Calculations on the cadmium mercury telluride CdHgTe2 (P3m1) with DFT-r2SCAN yield a wavenumber of the lowest-lying optical phonon at the Brillouin zone centre (negative if imaginary) of 21.99 cm^-1.
Calculations on GaAlP2 (P-4m2) with DFT (LDA) yield a wavenumber of the lowest-lying optical phonon at the Brillouin zone centre (negative if imaginary) of 117.9 cm^-1.
With CHGNet 0.3.0+D3(BJ) (machine-learned potential), we obtain for indium monosulfide (InS) (C2/m) (biaxial ε_∥ = +3%, (010) plane) (remark: doubtful: it relaxed to a cell whose proportions differ from the given one's by over 8%) a wavenumber of the lowest-lying optical phonon at the Brillouin zone centre (negative if imaginary) of 19.23 cm^-1.
With PET-OMAD-S (machine-learned potential), we obtain for Zr3CN2 (P-3m1) a wavenumber of the lowest-lying optical phonon at the Brillouin zone centre (negative if imaginary) of 137.4 cm^-1.
Calculations on BaSrTi2O6 (R3m) with r2SCAN+D3(BJ)-ATM yield a wavenumber of the lowest-lying optical phonon at the Brillouin zone centre (negative if imaginary) of 102.8 cm^-1, a ⟨ε_∞⟩ of 5.445, a mean long-wavelength refractive index of 2.333 and an optical anisotropy Δn (n_e − n_o) of -0.060. When Ba0.5Sr0.5TiO3 (alloy, Pm-3m) is measured, the electronic permittivity is 5.48 (298 K, square of refractive index, film deposited at 50% OMR, refractive index squared) and the refractive index is 2.37 (film, at 600 nm, 298 K).
With DFT-PBE, we obtain for Al2AsP (P3m1) a wavenumber of the lowest-lying optical phonon at the Brillouin zone centre (negative if imaginary) of 87.42 cm^-1.
With PET-OMat-S (machine-learned potential), we obtain for GeSi5 (P3m1) (biaxial ε_∥ = +1.5%, (0001) plane) a wavenumber of the lowest-lying optical phonon at the Brillouin zone centre (negative if imaginary) of 87.28 cm^-1.
Calculations on the barium calcium zirconium oxide BaCaZr2O6 (Fm-3m) with MACE-MPA-0 (machine-learned potential) yield a wavenumber of the lowest-lying optical phonon at the Brillouin zone centre (negative if imaginary) of -184.8 cm^-1.
With GFN1-xTB (tight binding), we obtain for wurtzite indium(III) nitride (ε = +3% along [0001], all other strain components zero) a wavenumber of the lowest-lying optical phonon at the Brillouin zone centre (negative if imaginary) of 69.85 cm^-1.
Calculations on Ba2AsTaO6 (Pmm2) with DFT-PBEsol yield a wavenumber of the lowest-lying optical phonon at the Brillouin zone centre (negative if imaginary) of -341.2 cm^-1.
With DFT-r2SCAN, we obtain for the barium scandium tantalum oxide Ba2ScTaO6 (P4/mmm) a wavenumber of the lowest-lying optical phonon at the Brillouin zone centre (negative if imaginary) of -98.31 cm^-1.
Calculations on the tin zirconium titanium oxide Sn2ZrTiO6 (Fm-3m) with SevenNet-0 (machine-learned potential) yield a wavenumber of the lowest-lying optical phonon at the Brillouin zone centre (negative if imaginary) of -200.7 cm^-1.
With DFT-PBE, we obtain for Al4PAs2Sb (Amm2) a wavenumber of the lowest-lying optical phonon at the Brillouin zone centre (negative if imaginary) of 57.16 cm^-1.
Calculations on CdZnSeTe (R3m) (biaxial ε_∥ = -3.6%, (10-10) plane) with DFT-PBE yield a wavenumber of the lowest-lying optical phonon at the Brillouin zone centre (negative if imaginary) of 33.40 cm^-1.
With DFT-PBE, we obtain for willemite-II silicon nitride (at 5 GPa) a wavenumber of the lowest-lying optical phonon at the Brillouin zone centre (negative if imaginary) of 276.0 cm^-1 and a ⟨ε_∞⟩ of 4.656. Experiment gives Si3N4 (P63/m) at ambient pressure an electronic permittivity of 4.
With PET-OMAD-S (machine-learned potential), we obtain for Ta4GeC3 (P-43m) (+1.5% strain applied along the [001] axis) a wavenumber of the lowest-lying optical phonon at the Brillouin zone centre (negative if imaginary) of -76.45 cm^-1.
With MACE-MPA-0 (machine-learned potential), we obtain for zirconium dioxide (ZrO2) (P4_2/nmc) (-1.2% strain applied along the [001] axis) a wavenumber of the lowest-lying optical phonon at the Brillouin zone centre (negative if imaginary) of 13.58 cm^-1.
With DFT-PBEsol, we obtain for the barium zirconium titanium oxide Ba2ZrTiO6 (Fm-3m) (biaxial ε_∥ = +1.6%, (110) plane) (remark: doubtful) a wavenumber of the lowest-lying optical phonon at the Brillouin zone centre (negative if imaginary) of -38.24 cm^-1.
Calculations on GeSi2 (I-4m2) with GFN1-xTB (tight binding) yield a wavenumber of the lowest-lying optical phonon at the Brillouin zone centre (negative if imaginary) of 82.30 cm^-1.
With DFT (LDA), we obtain for Sn4S7Se (R3m) a wavenumber of the lowest-lying optical phonon at the Brillouin zone centre (negative if imaginary) of 52.34 cm^-1.
Calculations on lanthanum dititanate (La2Ti2O7) (Cmc2_1) with SevenNet-l3i5+D3(BJ) (machine-learned potential) yield a wavenumber of the lowest-lying optical phonon at the Brillouin zone centre (negative if imaginary) of 42.36 cm^-1.
Calculations on a two-dimensional crystal of tungsten molybdenum sulfide WMoS4 with MACE-MPA-0+D3(BJ) (machine-learned potential) yield a wavenumber of the lowest-lying optical phonon at the Brillouin zone centre (negative if imaginary) of 131.3 cm^-1.
Calculations on the tin germanide SnGe (P6_3mc) (-1.2% strain applied along the [0001] axis) with GFN1-xTB (tight binding) yield a wavenumber of the lowest-lying optical phonon at the Brillouin zone centre (negative if imaginary) of 24.81 cm^-1.
With DFT-PBE, we obtain for rock-salt magnesium selenide (+1.5% strain applied along the [110] axis) a wavenumber of the lowest-lying optical phonon at the Brillouin zone centre (negative if imaginary) of 160.3 cm^-1, a ⟨ε_∞⟩ of 6.631 and a mean long-wavelength refractive index of 2.575. When unstrained MgSe (rock salt, Fm-3m) is measured, the electronic permittivity is 5.9 and the refractive index is 2.44 (at 589 nm).